HSE06@PBE gives orthorhombic perovskite potassium niobate a calculated minimum vertical band gap of 4.633 eV. GGA-PBE gives MgCuW₂O₈ in P2, no. 3 a formation enthalpy of -2.0 eV atom⁻¹. GGA-PBE predicts that PbWS₂Te₂ in P3m1, no. 156 (remark: doubtful: it includes the strain energy of another functional's geometry) has a formation enthalpy of -0.2 eV atom⁻¹. PBE+D3(BJ) gives GaAl2Sb3 in I-4m2 a bulk modulus K of 53 GPa. LDA (VWN) predicts that IrOTe in P3m1, no. 156 has a calculated energy band gap of 0.0 eV. GFN1-xTB (tight binding) gives PbSn₃Ge₄ in Amm2, no. 38 a lowest zone-centre optic mode frequency (negative when imaginary) of 22.95 cm^-1. HSE06@PBE predicts that AlBr₃ (aluminum tribromide) in C2/m, no. 12 has a calculated energy band gap of 4.8 eV. GGA-PBE predicts that MgZn₅O₆ in P31m, no. 157 (ε_biax = -1% in the (101̄0) plane) has a strain energy of 1.429 meV/atom and a mean biaxial stress (tension positive) of -1.728 GPa. GGA-PBE predicts that MnO (manganese(II) oxide) in R3̄m, no. 166 (uniaxial strain ∥ [112̄0]: +2%) has a CBM effective mass of 0.33 m_0. GGA-PBEsol gives InScMn₂O₆ in P3̄m1, no. 164 (ε_biax = -3.6% in the (0001) plane) an average volume per atom of 11 Å^3/atom. GGA-PBE predicts that Fe₆PtNi₅ in P4/mmm, no. 123 (uniaxial strain ∥ [110]: +1.6%) has a lattice constant a of 2.583 Å, a c of 21.38 Å, a density ρ of 9.591 g cm⁻³, an average nearest-neighbor distance of 2.513 Å, a d_min(Ni–first shell) of 2.506 Å and a largest Ni–ligand distance in the first coordination shell of 2.583 Å. GGA-PBEsol gives ZrN (zirconium nitride) in P6₃/mmc, no. 194 (uniaxial strain ∥ [0001]: +0.5%) (remark: doubtful) an average electron speed at the Fermi level of 4.758 10⁵ m/s. GGA-PBEsol predicts that SiWO4 in Cmmm has a lowest zone-centre optic mode frequency (negative when imaginary) of 111.7 cm^-1. GGA-PBEsol predicts that YAlSe₃ in R32, no. 155 ((0001) biaxial strain, ε_∥ = -3%, ε_⊥ = 0) has an average nearest-neighbor distance of 2.570 Å, a d_min(Al–first shell) of 2.521 Å and a largest Al–ligand distance in the first coordination shell of 2.568 Å. PBE+D3 predicts that AlB3N4 in Imm2 (at 1.5 GPa) (remark: doubtful) has a hole eff. mass (directional harmonic avg.) of 1.188 m_0. HSE06+D3(BJ)-ATM predicts that In2GaAlS6 in R3 (R3 order with 100% unlike pairs) (remark: doubtful: it includes the strain energy of another functional's geometry) has an energy difference ΔE with respect to the R3 arrangement having 75% dissimilar-atom pairs of -0.906 meV/atom. GGA-PBE predicts that VNbO₄ in I4̄m2, no. 119 (uniaxial strain ∥ [001]: -0.75%) has an average volume per atom of 12 Å^3/atom. In the lab, Nb2O5 (C2/c) shows a volume of 11.91 Å³/atom (diffraction). optB88-vdW gives Nb₂O₅ (niobium(V) oxide) in Pmmn, no. 59 an average volume per atom of 14 Å^3/atom. GGA-PBE predicts that Ni2AuSn in P4/mmm has an average volume per atom of 15 Å^3/atom. GGA-PBE predicts that KTlBr₂ in P3̄m1, no. 164 (in the KTlI₂ lattice) (remark: without LO-TO splitting) has an ω_max(Γ) of 87 cm^-1. PET-OMat-S+D3(BJ) (machine-learned potential) predicts that LuInTa₂O₈ in P2, no. 3 ((001) biaxial strain, ε_∥ = +3%, ε_⊥ = 0) has a strain energy of 24.50 meV/atom and a mean biaxial stress (tension positive) of 9.874 GPa. GGA-PBEsol gives W₂MoO₉ in Cmmm, no. 65 (uniaxial strain ∥ [010]: -0.75%) a largest W–ligand distance in the first coordination shell of 1.910 Å and an average lateral strain of 0.105 %. In the lab, unstrained Si3N4 (beta, P63/m) shows a highest zone-centre phonon of 1045 cm⁻¹ (ceramic, 300 K, micro-Raman). GGA-PBEsol predicts that willemite-II silicon nitride (uniaxial strain ∥ [111]: -2%) (remark: without LO-TO splitting) has an ω_max(Γ) of 942 cm^-1. PET-OMAD-S (machine-learned potential) predicts that B2 nickel monoaluminide (uniaxial strain ∥ [111]: +1%) has a strain energy of 0.948 meV/atom and a σ_uniaxial (tensile > 0) of 2.573 GPa. PET-OMat-S (machine-learned potential) gives TaRhCo₂ in P4/mmm, no. 123 (remark: without LO-TO splitting) an ω_max(Γ) of 246 cm^-1. GGA-PBE gives ordered Mg₀.₅Zn₀.₅O in P3m1, no. 156 a Voigt–Reuss–Hill shear modulus of 44.49 GPa, a Young's modulus E in the Hill approximation of 118.9 GPa and a total-energy difference E − E_Pmc21 of 2.28 meV/atom. r²SCAN predicts that O1-cobalt dioxide has a calculated energy band gap of 0.0 eV. As measured, Ba2YNbO6 (Fm-3m) has a band gap of 3.8 eV (powder, diffuse reflectance). GW (G₀W₀@PBEsol) predicts that double perovskite BYNO has a calculated minimum vertical band gap of 4.573 eV. GGA-PBEsol predicts that a two-dimensional structure of MoS₂ (molybdenum disulphide) (ε_biax = +1.6% in plane) has an EA of 4.4 eV. EAM (force field) gives WTa₇ in P2/m, no. 10 a Voigt–Reuss–Hill shear modulus of 75.51 GPa, a Young's modulus E in the Hill approximation of 201.8 GPa, a Poisson's ratio from the Hill-averaged bulk and shear moduli of 0.336, a polycrystalline longitudinal sound velocity of 4.240 km/s, a shear sound speed (polycrystalline) of 2.106 km/s and a θ_D from the mean sound velocity of 270.1 K. Experimentally, WSSe (alloy, P63/mmc) has an optical gap of 1.77 eV (1 layer, micro-photoluminescence peak). PBE+D3(BJ) predicts that WSSe in R3m, no. 160 has a calculated minimum vertical band gap of 1.812 eV. In experiments on unstrained ScN (cubic, Fm-3m), the density is 4.21 g/cm³ (theoretical density). GGA-PBE predicts that rock salt scandium nitride (uniaxial strain ∥ [001]: +1%) has a density ρ of 4.256 g cm⁻³, an average nearest-neighbor distance of 2.248 Å, a d_min(Sc–first shell) of 2.248 Å, a largest Sc–ligand distance in the first coordination shell of 2.276 Å and an average lateral strain of -0.206 %.